Simulation summary

PBEsol predicts that RbKMgSnTe4 [I222, No. 23] has a mean atomic volume of 33.9 Å^3/atom.
GFN1-xTB (tight binding) predicts that InGa3Al4As8 [C2] has a mean atomic volume of 22.9 Å^3/atom.
SG4 predicts that Ba3ZnSe4 [R-3c, No. 167] has a mean atomic volume of 31.2 Å^3/atom.
r2SCAN+D3(BJ) predicts that C2H2N2S2 [Pbca, No. 61] (3 GPa) has a mean atomic volume of 12.0 Å^3/atom. Experimentally, C2H2N2S2 (Pbca) at ambient pressure has a volume of 14.53 Å³/atom (296 K, diffraction).
optB88-vdW predicts that GaBSb2 [P-4m2, No. 115] has a mean atomic volume of 24.3 Å^3/atom.
LDA gives AuBiF6 [Fm-3m] a mean atomic volume of 19.6 Å^3/atom.
SCAN+rVV10 gives LiBC4N4 [P-43m] a mean atomic volume of 16.2 Å^3/atom.
r2SCAN+D3(BJ) gives As2Te5 [C2/m, No. 12] a mean atomic volume of 31.5 Å^3/atom.
PBEsol predicts that Ni7Pd2 [P-31m, No. 162] has a mean atomic volume of 11.5 Å^3/atom.
SevenNet-l3i5 (machine-learned potential) gives Zr6TiV3Ag2 [Cmcm] (remark: not the ground state) a mean atomic volume of 19.2 Å^3/atom.
r2SCAN+rVV10 gives IrTe6I3 [R-3c] a mean atomic volume of 34.6 Å^3/atom.
r²SCAN predicts that MnTiF6 [P-1, No. 2] ((010) biaxial strain, ε = -2%) has a mean atomic volume of 13.1 Å^3/atom.